- ZnSiN2 (P-6m2): PBE electronic DOS in a window of about ±0.2 eV centered on the Fermi energy 0.273 states/eV per atom, average Fermi velocity 5.152 10⁵ m/s
- GeSi2O6 (C222), +0.5% uniaxial strain along [010]: HSEsol calculated bandgap 6.1 eV
- Ir (iridium), at 10 GPa: MEAM (force field) volume per atom 14 Å³ per atom [expt.: Ir (Fm-3m) at ambient pressure: volume 14.15 Å³/atom (diffraction)]
- Sr2CuCrO4 (P4/mmm): PBEsol (remark: not the ground state) lattice parameter a 3.927 Å, c 6.859 Å, ρ 5.569 g/cm³, average nearest-neighbor distance ⟨dNN⟩ 2.113 Å
- BiGaO3 (I4/mcm): PBE ΔEf -1.4 eV per atom
- Mg4Se3Te (P3m1), +1.6% uniaxial strain along [1-100]: HSE06@PBE calculated bandgap 2.4 eV
- ZrSnS4, sheet, on the lattice of ZrSnSe4: HSE06 IP 7.4 eV
- rutile-type zirconia (P42/mnm), -0.75% biaxial strain in the (001) plane: PBEsol ΔE vs. the undeformed cell 1.724 meV/atom, mean in-plane stress σ∥ (positive = tensile) -2.595 GPa
- WMo (Cmme), +3% biaxial strain in the (100) plane, other dimensions held: r²SCAN average nearest-neighbor distance ⟨dNN⟩ 2.793 Å, shortest Mo–neighbor distance in the first coordination shell 2.793 Å, longest Mo bond length in the first coordination shell 2.796 Å
- SnO2 (tin dioxide) (P63/mmc): PBEsol volume per atom 29 Å³ per atom [expt.: SnO2 (P42/mnm): volume 11.92 Å³/atom (diffraction)]
- Sr4Mg3CoF16 (Cm): PBE+U maximum spin magnetic moment on a single atom 2.800 μB
- BaGa2Si2O8 (P-3): SevenNet-l3i5 (machine-learned potential) B0 79 GPa
- PbCl2 (lead chloride) (Fm-3m), +3% uniaxial strain along [110]: PBE volume per atom 29 Å³ per atom [expt.: unstrained PbCl2 (Pnma): volume 25.91 Å³/atom (diffraction)]
- YInN2 (P-4m2): LDA calculated min. direct gap 1.446 eV
- SrPbZr2O6 (P4/mmm): r²SCAN ρ 6.633 g/cm³, average nearest-neighbor distance ⟨dNN⟩ 2.245 Å, lattice parameter a 4.155 Å, c 8.314 Å, average of the 12 shortest interatomic distances from the Pb site 2.960 Å
- SnSi3Ge4 (Amm2), +1.2% biaxial strain in the (001) plane: r²SCAN lattice parameter a 4.067 Å, b-axis length 8.146 Å, c 11.28 Å, ρ 4.386 g/cm³, average nearest-neighbor distance ⟨dNN⟩ 2.437 Å, shortest Ge–neighbor distance in the first coordination shell 2.390 Å